{"formula": "rhombohedral ordered Mg0.2Cd0.8S0.4Te0.6", "sg": "R3m", "xc": "GGA-PBEsol", "shear modulus (Hill average) [GPa]": 14.30, "Young's modulus (Hill average) [GPa]": 38.84, "elastic constant C11 [GPa]": 67.84, "elastic constant C12 [GPa]": 34.75, "elastic constant C13 [GPa]": 32.08, "elastic constant C33 [GPa]": 76.09}
{"formula": "TaSi2", "sg": "Cmcm", "experimental value": "TaSi2 (P6422): volume 14.47 Å³/atom (diffraction)", "xc": "r2SCAN-L", "volume [Å³ per atom]": 15.1}
{"formula": "rhombohedral ZnAlAsS", "sg": "R3m", "case": "cell parameters taken from ZnAlPS", "xc": "CAM-B3LYP", "calculated band gap [eV]": 5.19}
{"formula": "tetragonal CaGeP2", "sg": "I-42d", "xc": "HSE", "remark": "without LO-TO splitting", "top optical phonon [cm⁻¹]": 411}
{"formula": "B19 MoRh", "case": "+1.5% shear, axes [100] and [001]", "xc": "HSE", "density of states within about 0.2 eV of the Fermi level [states/eV per atom]": 0.568, "mean Fermi velocity [10⁵ m/s]": 6.484, "energy relative to the unstrained cell [meV/atom]": -2.836, "shear stress [GPa]": 0.245}
{"formula": "Sn4S2SeTe", "sg": "Cm", "xc": "GGA-PBEsol", "energy of formation [eV per atom]": -0.40}
{"formula": "orthorhombic KCaClBr2", "sg": "Cmcm", "xc": "TM", "hole mass (harmonic mean over directions) [m_e]": 1.385}
{"formula": "ReB2-type RuB2", "sg": "P6_3/mmc", "case": "uniaxially strained by +1% along [0001]", "xc": "HSE", "remark": "without LO-TO splitting", "top optical phonon [cm⁻¹]": 721}